First-principles data

Experiment gives AuCu (phase not stated) a formation enthalpy of -4.46 kcal/mol (298.15 K). Calculations on L11-ordered AuCu with DFT (PBEsol) yield a formation energy of 0.02 eV per atom.
Calculations on lanthanum(III) iodide (Cmcm) with rev-vdW-DF2 yield a volume of 39.6 Å³ per atom.
With HSE06 hybrid DFT, we obtain for TiSe (P63/mmc) (+1% uniaxial strain along [0001]) a lowest optical phonon at the zone centre (negative if imaginary) of 175.5 cm⁻¹.
Calculations on Ta2Mo3C2N3 (P3m1) with PBEsol+DMFT yield a calculated band gap of 0.00 eV.
Calculations on intermetallic PtCu2 (Fm-3m) with DFT (PBEsol) yield a formation energy of 0.36 eV per atom.
With BEEF-vdW, we obtain for Cd3Zn3S5Te (P3m1) a formation energy of -0.66 eV per atom.
With r2SCAN+rVV10, we obtain for Ta2NbCN2 (Ama2) a density of states within about 0.4 eV of the Fermi level of 0.224 states/eV per atom.
Calculations on zinc mercury selenide (ZnHgSe2) (P-4m2) with r2SCAN meta-GGA yield a mean lattice thermal conductivity at 300 K of 1.840 W/(m K), a lattice thermal conductivity across the c axis at 300 K of 2.096 W/(m K), a lattice thermal conductivity along the c axis at 300 K of 1.327 W/(m K) and a mean lattice thermal conductivity at 300 K with a single isotope of each element of 1.856 W/(m K).
With PET-MAD-S 1.6 (machine-learned potential), we obtain for SnGe3Te4 (R3m) a volume of 29.7 Å³ per atom.
Measurements on unstrained CdSe (P63mc) find a band gap of 1.7 eV (300 K). Calculations on wurtzite CdSe (P63mc) (-1% biaxial strain in the (11-20) plane) with vdW-DF2 (remark: doubtful: the gap is so narrow that the bands may be crossed or inverted) yield a calculated band gap of 0.08 eV.
Calculations on indium gallium aluminum phosphide (In2Ga4AlP7) (Imm2) with r2SCAN meta-GGA yield a lattice constant a of 3.940 Å, a lattice constant b of 3.942 Å, a lattice constant c of 39.26 Å, a density of 4.098 g/cm³ and a mean distance to the nearest neighbour of 2.407 Å.
As measured, FePt (P4/mmm) has a net moment of 1.7 μB/atom. With vdW-DF-cx, we obtain for L10 iron platinum a magnetic moment of 1.62 μB per atom.
With DFT (PBEsol), we obtain for NiSbAs (Pmn2_1) a volume of 18.2 Å³ per atom.
Calculations on intermetallic ZrIr2Zn (P4/mmm) (-1.5% biaxial strain in the (110) plane) with r2SCAN meta-GGA yield a lowest optical phonon at the zone centre (negative if imaginary) of 129.1 cm⁻¹.
Calculations on intermetallic BaZnGa (C2/m) with HSE06 hybrid DFT (remark: doubtful: it relaxed to a cell whose proportions differ from the given one's by over 8%) yield a density of states within about 0.2 eV of the Fermi level of 0.527 states/eV per atom.
With HSE06 hybrid DFT, we obtain for intermetallic Ti2Ru4IrAl3 (P4mm) (remark: doubtful: it includes the strain energy of another functional's geometry) a formation energy of -1.03 eV per atom.
Calculations on In3GaPAs3 (R3m) with DFT (PBEsol) yield a formation energy of -0.19 eV per atom.
With r2SCAN meta-GGA, we obtain for potassium magnesium lead phosphide (K2Mg3PbP4) (C222) (remark: doubtful) an electron effective mass of 0.30 electron masses.
With DFT-LDA, we obtain for iron gallium sulfide (Fe2Ga2S5) (P-3m1) (remark: not the ground state) a density of states within about 0.2 eV of the Fermi level of 0.896 states/eV per atom, a spin polarisation near the Fermi level of -65.04 % and a largest spin moment on one atom of 3.070 μB.
Calculations on tantalum ruthenium nitride (TaRuN) (P4/nmm) with HSE06 hybrid DFT yield a density of states within about 0.4 eV of the Fermi level of 0.289 states/eV per atom and a highest zone-centre vibration of the computed cell of 649.1 cm⁻¹.
With mBEEF, we obtain for Sc2PSe (P4/mmm) (on the lattice of Sc2AsSe) a density of states within about 0.2 eV of the Fermi level of 0.408 states/eV per atom and a mean Fermi velocity of 6.115 10⁵ m/s.
Calculations on magnesium cadmium lead oxide (MgCd3Pb2O8) (R-3m) with mBJ yield a calculated smallest direct gap of 1.040 eV.
Calculations on CsAgH2I4 (I422) (on the lattice of CsKH2I4) with r2SCAN meta-GGA (remark: without LO-TO splitting) yield a highest zone-center phonon of 652 cm⁻¹.
Calculations on calcium silver gold antimonide (Ca2AgAu4Sb3) (P-4m2) with HSE06 hybrid DFT yield a volume of 23.9 Å³ per atom.
With HSE06 hybrid DFT, we obtain for calcium lanthanum nickel silicide (CaLaNi2Si4) (Amm2) a density of states within about 0.2 eV of the Fermi level of 0.312 states/eV per atom.
Calculations on lanthanum lutetium scandium oxide (La4LuSc3O12) (P-1) with r2SCAN meta-GGA yield a calculated band gap of 4.31 eV.
With PBEsol+DMFT, we obtain for Hg2MnZnS2Se2 (P1) a calculated band gap of 0.91 eV.
Calculations on K2FeGeTe4 (I-42m) with M06-SX yield a largest spin moment on one atom of 3.636 μB.
Measurements on unstrained Cu3Sn (Cmcm) find a volume of 14.27 Å³/atom (293 K, diffraction). Calculations on Cu3Sn (P63/mmc) (-1.5% biaxial strain in the (11-20) plane) with r2SCAN meta-GGA yield a volume of 13.9 Å³ per atom.
Calculations on calcium magnesium phosphide (CaMg5P4) (P-3m1) (+2.4% biaxial strain in the (0001) plane) with DD-r2SCANH yield a calculated smallest direct gap of 2.891 eV.
As measured, CuPN2 (I-42d) has a = 4.503, c = 7.616 Å (powder X-ray diffraction). With r2SCAN meta-GGA, we obtain for chalcopyrite-type CuPN2 a lattice constant a of 4.460 Å, a lattice constant c of 7.671 Å, a density of 5.334 g/cm³ and a mean distance to the nearest neighbour of 1.757 Å.
Calculations on Mg2Hg2Se3Te (R3m) (+2% biaxial strain in the (11-20) plane) with r2SCANh yield a volume of 30.0 Å³ per atom.